rhombohedral Pd₃Cu₂In₂ intermetallic [R3̄m, No. 166], biaxial ε∥ = -0.5%, (0001) plane / HSE06 / calculated band gap: 0.0 eV
PtInSi [P4/nmm], -0.75% uniaxial strain along [110] / PBEsol / calculated band gap: 0.0 eV
trigonal TiW₂O₈ (titanium tungsten oxide) [P3̄m1, No. 164] / LDA / calculated band gap: 2.5 eV
monoclinic F₂MnS₆ [C2/m, No. 12], biaxial ε∥ = -1.2%, (010) plane / HSE06 / calculated band gap: 2.3 eV
N [P42/mnm] / DSH / calculated band gap: 14.4 eV; vs experimental value: N2 (Pa-3): optical gap 8.5 eV (film, 6 K, VUV absorption)
orthorhombic CaLaGaSi (calcium lanthanum gallium silicide) [Amm2, No. 38] / r2SCAN / calculated band gap: 0.0 eV
monoclinic iron monosilicide (FeSi) [P2₁/c, No. 14], under uniaxial strain of +1.6% in the [100] direction, other dimensions fixed / r2SCAN / calculated band gap: 0.0 eV; vs experimental value: FeSi (cubic): band gap 0.06 eV (approximate, at or below 100 K; gap disappears on warming)
rhombohedral B₂In₂N₅Sc [R3m, No. 160] / HSE06 / calculated band gap: 1.8 eV
rhombohedral PbS₃TeZn₃ [R3m, No. 160] / HSE06 / calculated band gap: 0.8 eV
monoclinic Bi₂Ge₂Se₇ [C2/m, No. 12] / HSE06 / calculated band gap: 0.4 eV
tetragonal RuTiTaO₆ (ruthenium titanium tantalum oxide) [P4₂nm, No. 102], -1.5% biaxial (001) strain at constant perpendicular cell length / BEEF-vdW / calculated band gap: 0.0 eV
SnPTe3 [Pm], Pm order with 50% unlike pairs / PBEsol / calculated band gap: 0.0 eV
trigonal Ca₃NbO₉TaZn [P3m1, No. 156] / HSE06 / calculated band gap: 4.8 eV
Nb3MoAs6 [Cm], at 3 GPa / HSE06 / calculated band gap: 0.0 eV
PbCd2ZnSe4 [P1], Cm order with 46% unlike pairs / r2SCAN / calculated band gap: 0.6 eV
AuPdNiGa [Pmmm] / OFR2 / calculated band gap: 0.0 eV